According to PBE, a 2D sheet of TiSnS4 has a lattice constant a of 3.559 Å, a b of 6.299 Å, a mean nearest-neighbor separation of 2.485 Å, a thickness between the outermost atoms of 2.899 Å, a smallest first-neighbour distance of sulfur of 2.453 Å and a longest S bond length in the first coordination shell of 2.628 Å.

According to PBE+D3(BJ), Mo2S3Te in P3m1 has a lattice constant a of 3.231 Å, a c-axis lattice parameter of 12.47 Å, a ρ of 6.125 g/cm3 and a mean nearest-neighbor separation of 2.458 Å.

At the PBE level, Cu2Ni3Sn2 in Cm shows a lattice constant a of 11.07 Å, a b of 3.967 Å, a c-axis lattice parameter of 5.275 Å, a ρ of 8.302 g/cm3, a mean nearest-neighbor separation of 2.429 Å and an angle between the a and c axes of the conventional cell of 111.1 deg.

According to PBEsol, ScZrIr4 in F-43m has a lattice constant a of 7.334 Å, a ρ of 15.24 g/cm3 and a mean nearest-neighbor separation of 2.737 Å.

At the PBEsol level, CaPbTi2O6 in Pmm2 shows a lattice constant a of 3.744 Å, a b of 7.573 Å, a c-axis lattice parameter of 4.468 Å, a ρ of 5.755 g/cm3, a mean nearest-neighbor separation of 1.960 Å and a smallest first-neighbour distance of oxygen of 1.754 Å.

According to PBE+U, CsVWO6 in Imma has a lattice constant a of 7.126 Å, a b of 7.367 Å and a c-axis lattice parameter of 10.27 Å.

According to r2SCAN, zinc silicate in I-42d ((001)-plane biaxial strain: -1.5%) has a lattice constant a of 6.919 Å, a c-axis lattice parameter of 6.582 Å, a ρ of 4.698 g/cm3, a mean nearest-neighbor separation of 1.729 Å, a smallest first-neighbour distance of silicon of 1.637 Å and a longest Si bond length in the first coordination shell of 1.637 Å. In the lab, unstrained Zn2SiO4 (I-42d) shows a = 7.007, c = 6.464 Å (diffraction structure refinement). In the lab, unstrained Zn2SiO4 (willemite, R-3) shows a density of 4.04 g/cm³ (specific gravity of natural mineral).

At the PBEsol level, HfZrN2 in P-6m2 ((0001)-plane biaxial strain: -1%) shows a lattice constant a of 3.110 Å, a c-axis lattice parameter of 5.440 Å, a ρ of 10.85 g/cm3, a mean nearest-neighbor separation of 2.246 Å, a smallest first-neighbour distance of zirconium of 2.267 Å and a longest Zr bond length in the first coordination shell of 2.267 Å.

At the PBEsol level, Ga3AlB2N6 in Cm (12 GPa) shows a lattice constant a of 10.92 Å, a b of 2.921 Å, a c-axis lattice parameter of 6.921 Å, a ρ of 5.335 g/cm3, a mean nearest-neighbor separation of 1.681 Å and a smallest first-neighbour distance of nitrogen of 1.529 Å.

According to PBE+D3(BJ), InGa3Se4 in Cm (+1.5% axial strain in the [100] direction) has a lattice constant a of 16.51 Å, a b of 3.831 Å, a c-axis lattice parameter of 6.648 Å, a ρ of 5.108 g/cm3, a mean nearest-neighbor separation of 2.498 Å and a smallest first-neighbour distance of indium of 2.592 Å.

According to PBEsol, yttrium orthoaluminate in R-3 ((0001)-plane biaxial strain: +1.5%) has a lattice constant a of 5.284 Å, a c-axis lattice parameter of 14.15 Å, a ρ of 4.773 g/cm3, a mean nearest-neighbor separation of 1.985 Å, a smallest first-neighbour distance of oxygen of 1.935 Å and a longest O bond length in the first coordination shell of 2.185 Å. Measurements on unstrained YAlO3 (orthorhombic perovskite, Pnma) find a density of 5.35 g/cm³.

At the PBEsol level, ThCr2Si2-type BaPd2As2 in I4/mmm (+3.6% biaxial strain in the (001) plane) shows a lattice constant a of 4.614 Å, a c-axis lattice parameter of 10.04 Å, a ρ of 7.766 g/cm3, a mean nearest-neighbor separation of 2.755 Å, a smallest first-neighbour distance of arsenic of 2.591 Å and an εzz (z normal to the (001) plane) of -3.937 %. Experimentally, unstrained BaPd2As2 (ThCr2Si2-type tetragonal, I4/mmm) has a = 4.489, c = 10.322 Å (single crystal, 300 K, powder X-ray diffraction).

According to r²SCAN+rVV10, germanium(II) oxide in P4/nmm has a lattice constant a of 3.554 Å, a c-axis lattice parameter of 4.304 Å, a ρ of 5.414 g/cm3, a mean nearest-neighbor separation of 2.054 Å, a smallest first-neighbour distance of germanium of 2.054 Å and a longest Ge bond length in the first coordination shell of 2.054 Å.

According to PBEsol, NbPt2Te6 in C2/m has a lattice constant a of 20.46 Å, a b of 3.933 Å, a c-axis lattice parameter of 5.709 Å, a ρ of 9.024 g/cm3, a mean nearest-neighbor separation of 2.709 Å and an angle between the a and c axes of the conventional cell of 90.16 deg.

At the PBE+U level, V2In4O9 in Pbam shows a lattice constant a of 7.526 Å, a b of 9.121 Å and a c-axis lattice parameter of 7.028 Å.

At the PBE level, Fe7Co3Pd3Ni in P4mm (+1.2% biaxial strain in the (001) plane) shows a lattice constant a of 2.761 Å, a c-axis lattice parameter of 23.12 Å, a ρ of 8.911 g/cm3, a mean nearest-neighbor separation of 2.536 Å, a smallest first-neighbour distance of palladium of 2.681 Å and a longest Pd bond length in the first coordination shell of 2.761 Å.

At the PBE level, Co2GeSi in P2_1 shows a lattice constant a of 4.528 Å, a b of 4.531 Å, a c-axis lattice parameter of 4.544 Å, a ρ of 7.787 g/cm3, a mean nearest-neighbor separation of 2.340 Å and an angle between the a and c axes of the conventional cell of 90.63 deg.

According to PBE, WTeO6 in R-3 has a lattice constant a of 5.171 Å, a c-axis lattice parameter of 13.25 Å, a ρ of 6.616 g/cm3, a mean nearest-neighbor separation of 1.919 Å, a smallest first-neighbour distance of tungsten of 1.918 Å and a longest W bond length in the first coordination shell of 1.918 Å.

At the PBE+D3(BJ) level, Bi2Sb2SeTe5 in Cm (+4.5% uniaxial strain along [010]) shows a lattice constant a of 19.73 Å, a b of 4.476 Å, a c-axis lattice parameter of 7.344 Å, a ρ of 7.140 g/cm3, a mean nearest-neighbor separation of 3.000 Å and a smallest first-neighbour distance of tellurium of 2.964 Å.

At the PBE level, Mg3ZnO4 in Imm2 shows a lattice constant a of 3.514 Å, a b of 8.591 Å, a c-axis lattice parameter of 6.071 Å, a ρ of 3.665 g/cm3, a mean nearest-neighbor separation of 2.024 Å and a smallest first-neighbour distance of magnesium of 2.015 Å.

According to PBEsol, zinc silicon nitride in P3m1 (-1% axial strain in the [0001] direction) has a lattice constant a of 3.050 Å, a c-axis lattice parameter of 5.158 Å, a ρ of 4.853 g/cm3, a mean nearest-neighbor separation of 1.778 Å, a smallest first-neighbour distance of silicon of 1.652 Å and a longest Si bond length in the first coordination shell of 1.652 Å.

At the PBEsol level, YGaN2 in P3m1 ((0001)-plane biaxial strain: -2.4%) shows a lattice constant a of 3.435 Å, a c-axis lattice parameter of 5.593 Å, a ρ of 5.421 g/cm3, a mean nearest-neighbor separation of 2.010 Å, a smallest first-neighbour distance of yttrium of 2.145 Å and a longest Y bond length in the first coordination shell of 2.306 Å.

At the PBEsol level, LaB12Pb in P4/mmm ((001)-plane biaxial strain: -2%) shows a lattice constant a of 4.077 Å, a c-axis lattice parameter of 8.368 Å, a ρ of 5.681 g/cm3, a mean nearest-neighbor separation of 1.842 Å, a smallest first-neighbour distance of lanthanum of 3.000 Å and a longest La bond length in the first coordination shell of 3.018 Å.

According to r2SCAN, TiTaAl2 in C2/m has a lattice constant a of 11.91 Å, a b of 3.996 Å, a c-axis lattice parameter of 9.103 Å, a ρ of 7.227 g/cm3, a mean nearest-neighbor separation of 2.810 Å and an angle between the a and c axes of the conventional cell of 115.9 deg.

According to r2SCAN, NiAl5 in C2/m (+3% biaxial strain in the (001) plane) has a lattice constant a of 4.844 Å, a b of 8.540 Å, a c-axis lattice parameter of 4.636 Å, a ρ of 3.579 g/cm3, a mean nearest-neighbor separation of 2.692 Å and a smallest first-neighbour distance of nickel of 2.680 Å.

According to PBE+U, Cr6MoO12 in R-3 has a lattice constant a of 9.143 Å and a c-axis lattice parameter of 8.284 Å.

At the PBEsol level, rammelsbergite (NiAs2) in Pnnm (+2.4% biaxial strain in the (001) plane) shows a lattice constant a of 4.848 Å, a b of 5.898 Å, a c-axis lattice parameter of 3.445 Å, a ρ of 7.031 g/cm3, a mean nearest-neighbor separation of 2.373 Å and a smallest first-neighbour distance of nickel of 2.373 Å. In experiments on NiAs2 (oP6, Pnnm), a = 4.79 Å (on the paper's own axes). In experiments on unstrained NiAs2 (rammelsbergite, Pnnm), the density is 7.1 g/cm³.

According to PBE+D3(BJ), In3GaTe2Se2 in P3m1 (+1.5% biaxial strain in the (0001) plane) has a lattice constant a of 4.171 Å, a c-axis lattice parameter of 16.52 Å, a ρ of 5.518 g/cm3, a mean nearest-neighbor separation of 2.703 Å, a smallest first-neighbour distance of gallium of 2.623 Å and a longest Ga bond length in the first coordination shell of 2.711 Å.

According to PBE, PtPd2NiGe4 in Pm (-1% axial strain in the [100] direction) has a lattice constant a of 5.628 Å, a b of 3.653 Å, a c-axis lattice parameter of 6.210 Å, a ρ of 9.848 g/cm3, a mean nearest-neighbor separation of 2.467 Å and a smallest first-neighbour distance of platinum of 2.486 Å.

At the PBE level, HfZrW3Ti3Si8 in Pmm2 ((001)-plane biaxial strain: +1.2%) shows a lattice constant a of 3.174 Å, a b of 8.172 Å, a c-axis lattice parameter of 9.796 Å, a ρ of 7.774 g/cm3, a mean nearest-neighbor separation of 2.642 Å and a smallest first-neighbour distance of zirconium of 2.752 Å.

At the PBEsol level, InGaTe2 in I222 (-1.2% biaxial strain in the (001) plane) shows a lattice constant a of 6.748 Å, a b of 8.009 Å, a c-axis lattice parameter of 8.230 Å, a ρ of 6.567 g/cm3, a mean nearest-neighbor separation of 2.851 Å and a smallest first-neighbour distance of indium of 2.804 Å.

According to PBE+D3(BJ), HfZrCl8 in P2 has a lattice constant a of 6.192 Å, a b of 7.371 Å, a c-axis lattice parameter of 6.308 Å, a ρ of 3.370 g/cm3, a mean nearest-neighbor separation of 2.388 Å and an angle between the a and c axes of the conventional cell of 108.8 deg.